Calculated properties

rock salt Al0.67Sc0.33N with Ga on 16.7% of the cation sites, stress-free, one quasi-random Al24Sc16Ga8N48 cell by r2SCAN+rVV10 → cell length a 4.239 Å
zb-AlN:Nd with Nd on 33.3% of cation sites, zero stress, one Al32Nd16N48 special quasirandom structure (SQS) by r²SCAN (remark: not checked against measurements) → cell length a 4.719 Å
Zn-Ti co-doped h-BN-like GaN (12.5% Zn, 12.5% Ti of cation sites), constrained to be planar, zero stress, one Ga36Zn6Ti6N48 special quasirandom structure (SQS) by r2SCAN+rVV10 (remark: not checked against measurements) → cell length a 3.331 Å, cell parameter c 4.647 Å
La3Ni4Si4 (space group Immm), axes a < b < c by r²SCAN → cell length a 4.103 Å, b 4.213 Å, cell parameter along the c axis 23.514 Å; vs experiment: a = 4.13, b = 4.176, c = 23.578 Å (X-ray diffraction, on the paper's own axes)